Benchmark for CeCrOS2 (C2/m)

Volume. Calculations give 16.99 Å³/atom with DFT-r2SCAN. Experiment gives 16.96 Å³/atom (diffraction).